- SrCdCu2As2 (P-3m1): r2SCAN (remark: without LO-TO splitting) highest zone-center phonon 192 cm-1
- Ta<sub>10</sub>VMo (C2/m, #12): r2SCAN (remark: without LO-TO splitting) highest zone-center phonon 228 cm-1
- Zr<sub>3</sub>Ag<sub>3</sub>Cu<sub>2</sub> (P-62m, #189): PET-OMAD-S (machine-learned potential) (remark: without LO-TO splitting) highest zone-center phonon 219 cm-1
- Ca<sub>2</sub>CuO<sub>3</sub> (dicalcium cuprate) (Immm, #71), (100) in-plane biaxial strain of +2%: vdW-DF-cx (remark: without LO-TO splitting) highest zone-center phonon 595 cm-1 [experimental value: unstrained Ca2CuO3 (Immm): highest zone-centre phonon = 670 cm⁻¹ (powder, FTIR transmission)]
- BaMgSe<sub>2</sub> (R3m, #160): PBEsol (remark: without LO-TO splitting) highest zone-center phonon 257 cm-1
- CsKCd<sub>2</sub>As<sub>2</sub> (P-3m1, #164): r2SCAN (remark: without LO-TO splitting) highest zone-center phonon 192 cm-1
- Sr<sub>3</sub>Sc<sub>2</sub>O<sub>6</sub> (I4/mmm, #139), (001) in-plane biaxial strain of +1.2%: r2SCAN (remark: without LO-TO splitting) highest zone-center phonon 690 cm-1
- YInGe<sub>2</sub>O<sub>7</sub> (C2, #5), (001) in-plane biaxial strain of -1%: r2SCAN (remark: without LO-TO splitting) highest zone-center phonon 930 cm-1